{"compound": "lithium chromium oxide", "space_group": "C2/m", "method": "DFT (LDA)", "cell volume per atom [Å3/atom]": 8.1, "observed": "LiCrO2 (R-3m): volume = 8.76 Å³/atom (diffraction)"}
{"compound": "HfTi3O8", "space_group": "C2/m", "method": "HSEsol", "calculated Eg^dir [eV]": 3.356}
{"compound": "C2TaW", "space_group": "Pmm2", "system": "biaxially strained by +2% in the (001) plane, cell otherwise fixed", "method": "DFT-r2SCAN", "calculated band gap [eV]": 0.00}
{"compound": "Sr2HfPbO6", "space_group": "I4/m", "method": "AM05", "E_form [eV/atom]": -2.60}